Calculated properties

MgLi2TiS4 in I-42m
functional: r²SCAN-L
hole mass (harmonic mean over directions): 1.710 m_e

ordered Hf0.75Zr0.25O2 in I-42m, +2% biaxial strain in the (001) plane, other dimensions held
functional: r2SCAN
mean electron effective mass: 0.87 electron masses

Ni4PtCoMn4 in P4/m, +3% biaxial strain in the (001) plane
functional: PBEsol+DMFT
remark: not the ground state
largest lasting moment of a d shell in the paramagnet: 3.485 μB
largest instantaneous moment of a d shell: 3.658 μB

Ag3TeSe4 in C2/m, C2/m order with 42% unlike pairs
functional: PET-OMAD-S (machine-learned potential)
volume: 21.5 Å³ per atom

FeOBr in P2/c
functional: BEEF-vdW
largest spin moment on one atom: 3.701 μB

TiZr2HfTe8 in P2/m, at 2 GPa
functional: HSE06+D3(BJ)
volume: 25.8 Å³ per atom

C2H7N3S2 in P-1
functional: rVV10
volume: 9.8 Å³ per atom

CuCo3Nb2 in R-3m
functional: WC
density of states within about 0.2 eV of the Fermi level: 1.365 states/eV per atom

TiTa2HfO8 in P2/m
functional: SCAN
remark: doubtful: it includes the strain energy of another functional's geometry
formation energy: -3.24 eV per atom

C6H4N2O in P21/c, at 2 GPa
functional: r²SCAN+D3(BJ)
volume: 9.2 Å³ per atom
observed: C6H4N2O (P21/c) at ambient pressure: volume = 10.66 Å³/atom (295 K, diffraction)

Cu2Co in P-3m1, -1.5% biaxial strain in the (0001) plane
functional: PBEsol
volume: 10.8 Å³ per atom

neon in Fm-3m
functional: HSE06+D3
remark: doubtful: the pseudopotential, basis or grid may have caused an error
theoretical band gap: 14.71 eV
observed: Ne (Fm-3m): band gap = 21.58 eV (at an unstated temperature, by optical transmission, on a film)

CoBaNaH6 in F-43m, +3.38% shear strain between [110] and [001]
functional: PBEsol
remark: doubtful
mean electron effective mass: 0.93 electron masses

C4H6O2 in Fdd2
functional: HSE06+BSE
binding energy of the lowest direct exciton: 2.468 eV
refractive index at 589 nm with excitons: 1.618

Ta2HgO6 in P42/mnm, -3% biaxial strain in the (001) plane
functional: HSE06
volume: 12.4 Å³ per atom

RuTa5 in Cmmm, +3% shear strain between [010] and [100]
functional: revTPSS
theoretical band gap: 0.00 eV

ordered Al0.5Ga0.5Te in Cm, +3% biaxial strain in the (001) plane
functional: HSE06+D3
mean electron effective mass: 0.13 electron masses

MnPt in P4/mmm
functional: AM05
remark: doubtful: the run may have ended in a false, metastable or unconverged electronic or spin state
density of states within about 0.4 eV of the Fermi level: 0.636 states/eV per atom

Mg2Si2SbPAs2 in C2, on the lattice of Cd2Si2SbPAs2
functional: HSE06
theoretical band gap: 1.68 eV

Ni3O4 in Cmmm, +3% biaxial strain in the (001) plane, other dimensions held
functional: r2SCAN
density of states within about 0.2 eV of the Fermi level: 0.722 states/eV per atom
energy relative to the unstrained cell: 16.40 meV/atom
mean in-plane stress, positive in tension: 9.298 GPa

neodymium tritelluride in Cmcm
functional: HSE06+D3(BJ)
net magnetic moment: 0.75 μB per atom

SnZn8 in I4/mmm, on the lattice of Cu8Sn
functional: optB88-vdW
density of states within about 0.2 eV of the Fermi level: 0.250 states/eV per atom

Sn2CdS3 in Cmcm
functional: rev-vdW-DF2
volume: 23.3 Å³ per atom

BiHfSr2O6 in P-1
functional: optPBE-vdW
remark: doubtful: it includes the strain energy of another functional's geometry
formation energy: -2.80 eV per atom